Simulation summary

MACE-MPA-0+D3(BJ) (machine-learned potential) gives Cd1 O6 Sc2 Zn2 [#160] a single-crystal elastic constant C44 of 22.94 GPa, a Hill-averaged Poisson ratio of 0.378, a v_L (polycrystal) of 5.982 km/s, a polycrystalline transverse sound velocity of 2.646 km/s and a Debye temperature from elastic wave velocities of 377.9 K.
PET-OMat-S (machine-learned potential) predicts that As1 Ga4 P2 Sb1 [#8] (remark: without LO-TO splitting) has a highest optical phonon frequency at Γ of 345 cm⁻¹.
PBE predicts that Ba2 Mo1 O6 Zn1 [#225] (under an applied pressure of 12 GPa) (remark: without LO-TO splitting) has a highest optical phonon frequency at Γ of 807 cm⁻¹. When Ba2 Mo1 O6 Zn1 (Fm-3m) at ambient pressure is measured, the highest zone-centre phonon is 785 cm⁻¹ (powder, Raman).
r²SCAN predicts that perovskite CsCdF3 (-1% equibiaxial strain in (001)) (remark: without LO-TO splitting) has a highest optical phonon frequency at Γ of 414 cm⁻¹.
PET-OMat-S (machine-learned potential) predicts that Cr1 Ge3 Sm1 [#194] has a heat of formation of -0.38 eV per atom.
LDA+SOC predicts that Br4 Hg1 Mg1 [#115] (remark: doubtful: it includes the strain energy of another functional's geometry) has a heat of formation of -1.17 eV per atom.
PBE+U predicts that Ag1 Cs2 F12 Ni3 [#166] has a computed gap between occupied and unoccupied bands at the sampled k-points (may overestimate the band gap, reported as 0 below 0.1 eV) of 0.00 eV.
PBE gives O4 Si1 Ti1 [#65] a heat of formation of -2.77 eV per atom.